DFT results

formula, space group, system, functional, remark, result, experimental value
Pd2Cd5Au, Cmmm, -, r2SCAN+SOC, -, average DOS within approximately ±0.2 eV of the Fermi level 0.315 states/eV per atom, -
monoclinic Sr2La2O2Te3, "C2/m, no. 12", -, DFT-PBEsol, -, frequency of the lowest Γ-point optical mode (negative values denote imaginary frequencies) 57.27 cm-1, -
trigonal BeS, "P-3m1, no. 164", "(0001) biaxial strain, ε∥ = -3%, ε⊥ = 0", DFT (LDA), -, computed electronic band gap 3.30 eV, unstrained BeS (F-43m): band gap 5.5 eV
orthorhombic YAgNi, "Imma, no. 74", -, DFT-PBEsol, -, longitudinal wave speed cL in a polycrystal 4.485 km/s; vt (polycrystal) 2.213 km/s; θD^el 284.1 K, -
magnetite (Fe3O4), Fd-3m, -3% uniaxial strain along [001], DFT-r2SCAN, -, volume per atom 10.7 Å^3/atom, unstrained Fe3O4 (Fd-3m): volume 10.49 Å³/atom (diffraction)
cubic Li2RuIn, "F-43m, no. 216", -, BEEF-vdW, -, average DOS within approximately ±0.2 eV of the Fermi level 0.554 states/eV per atom; mean Fermi speed 4.127 10⁵ m/s; Voigt–Reuss–Hill shear modulus 24.73 GPa; E_VRH 66.52 GPa; elastic stiffness c11 83.35 GPa; elastic stiffness c12 65.63 GPa, -
monoclinic SrGe2Br6, "C2/m, no. 12", -, r2SCAN+rVV10, -, ΔHf -1.35 eV atom⁻¹, -
HfMn4Zn, F-43m, -, vdW-DF2, -, ΔHf -0.08 eV atom⁻¹, -
rhombohedral NaZnSeH, "R-3m, no. 166", ε_biax = +1.5% in the (11-20) plane, vdW-DF3-opt2, -, computed lowest direct band-gap energy E_dir 1.968 eV, -
monoclinic CuNiO2, "C2/m, no. 12", "(001) biaxial strain, ε∥ = +1%, ε⊥ = 0", DFT-HSE06, doubtful, net magnetization 0.25 μB per atom, -
monoclinic Bi2Se2IBr, "Pm, no. 6", "ε_[001] = +2.4%, uniaxial", r2SCAN+D3(BJ), -, computed electronic band gap 1.50 eV, -
hexagonal Al4SiC4, "P6_3mc, no. 186", "ε_[11-20] = +0.75%, uniaxial", DFT-r2SCAN, without LO-TO splitting, highest optical phonon frequency at Γ 915 cm-1, -
orthorhombic Rh2CdIn3, "Fmmm, no. 69", -, PET-MAD-S 1.6 (machine-learned potential), without LO-TO splitting, highest optical phonon frequency at Γ 234 cm-1, -
Ta4As5P3, P1, -, GAM, -, volume per atom 16.7 Å^3/atom, -
Sn4RuP4, P1, -, LAK, -, electron effective mass m* 0.30 m0, -
monoclinic Pd4Ni, "C2/m, no. 12", -, AM05+SOC, doubtful, net magnetization 0.42 μB per atom, -